formula  symmetry  system  theory  result  experiment
CdZnSn₂O₆  No. 146  +1.12% shear strain between [1-100] and [0001]  SevenNet-l3i5 (machine-learned potential)  strain energy 0.103 meV/atom; shear stress component 0.233 GPa  -
Pb₃Se₂Te  No. 12  C2/m order  PET-OMat-S (machine-learned potential)  volume 32 Å^3/atom  -
ordered FeGa₀.₅Al₀.₅  No. 123  -  MACE-MPA-0 (machine-learned potential)  lowest ω_opt(Γ) (< 0 if imaginary) 181.6 cm-1  -
cubic perovskite YAlO₃  -  -  r²SCAN  polycrystalline longitudinal sound velocity 8.854 km s⁻¹; shear sound speed (polycrystalline) 5.321 km s⁻¹; Debye characteristic temperature from elastic data 813.9 K  YAlO3 (Pnma): longitudinal speed of sound = 8.127 km/s (isotropic value from measured K); YAlO3 (perovskite structure, Pnma): transverse speed of sound = 4.57 km/s (polycrystal)
Cd₂Hg₂SSeTe₂  No. 25  -  PET-OMat-S (machine-learned potential)  E_form -0.3 eV per atom  -
SnS₂  -  2D slab  HSE06  calculated minimum vertical band gap 2.759 eV  -
TaPtSe₄  No. 10  -  PBE+D3(BJ)  E_form -0.4 eV per atom  -
tetragonal perovskite BaTiO₃  -  +1% uniaxial strain along [100], other dimensions held  GW (G0W0 from PBE)  calculated minimum vertical band gap 3.673 eV  unstrained BaTiO3 (tetragonal, P4mm): smallest direct gap = 3.05 eV (single crystal, 298 K, from k^2 extrapolation, optical absorption edge)